monoclinic Ca1 Mg4 S5 [C2/m]
functional: r2SCAN
volume per atom: 18.7 Å³ per atom

Li2CaTa2O7 [I4/mmm]
functional: r2SCAN
volume per atom: 11.7 Å³ per atom

tetragonal Ca1 Pt2 Sc1 Zn1 [I-4m2]
functional: r2SCAN
volume per atom: 20.1 Å³ per atom

orthorhombic C2 Ni1 Sc4 [Cmcm]
functional: r2SCAN
volume per atom: 15.6 Å³ per atom

monoclinic Fe2 Ir5 Ni3 [C2/m]
functional: r2SCAN
volume per atom: 12.8 Å³ per atom

monoclinic Se3 Tl1 U1 [C2/m]
functional: r2SCAN+rVV10
volume per atom: 31.0 Å³ per atom

tetragonal Ga4 La2 Sn1 Zn3 [P-4m2]
functional: r2SCAN
volume per atom: 20.6 Å³ per atom

Pb3FeF9·H2O [P-1]
functional: r2SCAN+U
volume per atom: 13.4 Å³ per atom
experiment: volume 13.47 Å³/atom (293 K, diffraction)

triclinic Ca4 K2 O21 Si8 [P-1]
functional: r2SCAN
volume per atom: 13.7 Å³ per atom
experiment: volume 13.75 Å³/atom (298 K, diffraction)

BaAu3Ga2 [Cmcm]
functional: r2SCAN
volume per atom: 22.0 Å³ per atom

Ir5Sn7 [I4mm]
functional: r2SCAN
volume per atom: 19.9 Å³ per atom

monoclinic Cu6 Si1 Zn2 [C2/m]
functional: r2SCAN
volume per atom: 12.0 Å³ per atom

orthorhombic Au1 In1 Pt2 [Pmmm]
functional: r2SCAN
volume per atom: 16.9 Å³ per atom

rhombohedral Pa1 Rb3 S8 Sc3 [R-3m]
functional: r2SCAN+rVV10
volume per atom: 26.2 Å³ per atom

rhombohedral Al8 Eu3 Gd1 [R3m]
functional: r2SCAN
volume per atom: 21.3 Å³ per atom

tetragonal Ag8 Cr1 [I4/mmm]
functional: r2SCAN
volume per atom: 17.2 Å³ per atom

tetragonal Cu1 In1 Pt2 [P4/mmm]
functional: r2SCAN
volume per atom: 15.4 Å³ per atom

rhombohedral Br2 H1 Pm1 [R3m]
functional: r2SCAN+rVV10
volume per atom: 23.6 Å³ per atom

cubic Co1 Fe1 Mn1 Ta1 [F-43m]
functional: r2SCAN
volume per atom: 12.9 Å³ per atom

orthorhombic Co1 Gd2 O5 Ra1 [Immm]
functional: r2SCAN+U
volume per atom: 14.5 Å³ per atom

Cs2GeO2S [C2/m]
functional: r2SCAN+rVV10
volume per atom: 26.6 Å³ per atom

orthorhombic Cu1 Rb1 Sc1 Se3 [Cmcm]
functional: r2SCAN+rVV10
volume per atom: 24.9 Å³ per atom

orthorhombic Hf1 Rh4 Sc1 Si2 [Amm2]
functional: r2SCAN
volume per atom: 15.0 Å³ per atom

tetragonal Ag1 Ga4 La5 [P4/mmm]
functional: r2SCAN
volume per atom: 27.0 Å³ per atom